Gd₂Ge₂O₇ (gadolinium digermanate) (C2/m) by HSE06 -> calculated VBM–CBM gap 5.65 eV
Pb₂SnSe₂Te (P3m1), Cu_Sn center, 1/4 substitution by PET-OMat-S (machine-learned potential) -> ΔE_sub 1.08 eV
Nb₂In₅, slab cut parallel to the (100) plane, thickness of about 10 Å, with substitution of the outermost In by Al by HSE06 -> calculated VBM–CBM gap 0.00 eV
Co4IrPtPd2Si4 (I-42m) by r2SCAN -> mass density 9.679 g/cm3, average nearest-neighbour interatomic distance 2.350 Å, a-axis lattice constant 5.455 Å, lattice parameter c 10.94 Å, mean bond length at the Pt site for 4-fold coordination 2.375 Å, mean bond length at the Ir site for 4-fold coordination 2.327 Å
YRh₂Bi₂ (Pmmn), neutral Biᵢ center, simulation box of 30 atoms by r2SCAN+SOC -> DOS near E_F (about ±0.4 eV) 0.520 states/eV per atom
ordered Zn₀.₇₅Hg₀.₂₅S₀.₂₅Se₀.₂₅Te₀.₅ (Fmm2) by r2SCAN -> electron effective mass 0.10 m_0
ordered Cd₀.₈Hg₀.₂S (Imm2), (1 0 0) surface, 8.3 Å thick film by r2SCAN -> surface energy γ 0.40 J/m2
Ta7W (P-4m2) by MS-B86bl -> V/N 17.9 Å³/atom
Ag₂CuAl₂ (R3̄m), (101̄1) surface, 9.9 Å thick film by LDA -> DOS near E_F (about ±0.2 eV) 0.324 states/eV per atom
Ga₂Al₅N₇ (Imm2), As_N center (site 1 of 4), 7.14% As substitution by LMBJ -> calculated largest E_g near the Fermi energy 2.474 eV, calculated E_gap (HOMO-LUMO) 2.474 eV
ordered CdS₀.₅Se₀.₅ (Pmmn), (0 0 1) surface, 7.8 Å thick film by MS-PBEl (remark: doubtful: it includes the strain energy of another functional's geometry) -> surface energy γ 0.35 J/m2
ordered LaP₀.₈Sb₀.₂ (C2/m), (1 0 0) surface, 12.4 Å thick film by HSE06 (remark: doubtful: it includes the strain energy of another functional's geometry) -> surface energy γ 1.40 J/m2
ScPt₆Al (P4/mmm) by r2SCAN -> a-axis lattice constant 3.945 Å, lattice parameter c 7.831 Å
GaBNP, Ge_Ga center in a sheet, 1/8 substitution by HSE06 (remark: doubtful: it includes the strain energy of another functional's geometry) -> ΔE_sub 2.03 eV
Ca₅Mg (P6̄2m), neutral Va_Ca center (next to 10 Ca and 2 Mg), simulation box of 36 atoms by LDA -> DOS near E_F (about ±0.4 eV) 1.205 states/eV per atom
Ba3Fe2InO9 (P-3m1), Ga substituting for Fe, 1 in 4 by r2SCAN -> a-axis lattice constant 5.679 Å, lattice parameter c 6.968 Å, avg. dopant–NN distance (6 neighbors) 2.030 Å, ΔV/V (per-atom volumes) 0.638 %
Ta₂CrC₃ (P3̄m1), Cu_Cr center, 1/8 substitution by r2SCAN+rVV10 -> DOS near E_F (about ±0.4 eV) 0.284 states/eV per atom, DOS spin polarization near E_F 7.71 %, total spin magnetic moment of the cell 15.44 μ_B, maximum spin magnetic moment on a single atom 2.304 μ_B
OsSi₂ (osmium disilicide) (Cmce) by DD-RSH-CAM -> calculated largest E_g near the Fermi energy 1.130 eV, calculated E_gap (HOMO-LUMO) 1.130 eV [experiment: band gap = 1.4 eV (thermal activation of high-temperature resistivity)]
TaNi₂Zn (P4/mmm) by r2SCAN -> DOS near E_F (about ±0.4 eV) 0.583 states/eV per atom, isotropic shear modulus μ (Hill approximation) 77.31 GPa, Hill Young's modulus E_H 204.5 GPa, Poisson's ratio (Voigt–Reuss–Hill average) 0.323, longitudinal wave speed c_L in a polycrystal 5.006 km s⁻¹, shear sound speed (polycrystalline) 2.561 km s⁻¹
ZrSn₃S₄Se₄ (C2/m), Br_S center (next to 2 Sn and 1 Zr), 1/8 substitution by r2SCAN+SOC (remark: doubtful: it includes the strain energy of another functional's geometry) -> ΔE_sub -0.49 eV
Ag₂SnAsSe₄ (P1), neutral Va_Se center (next to 3 Ag, 1 As and 2 Sn), 32-atom host supercell, chemical potentials taken from the elemental phases by PBEsol -> energy of formation 1.10 eV
FeCo₂Pt₅Ni₂ (P4/mmm), (1 1 0) surface, 3.8 Å thick film by SevenNet-l3i5 (machine-learned potential) -> surface energy γ 1.46 J/m2
VTe₂H (R3m), atomically thin sheet, 2-layer-thick film by TASK -> IP 4.86 eV
TiCoAl₂ (R3m) by EAM (force field) (remark: doubtful: it relaxed to a cell whose proportions differ from the given one's by over 8%; without LO-TO splitting) -> highest-frequency Γ mode without LO–TO splitting 306 cm-1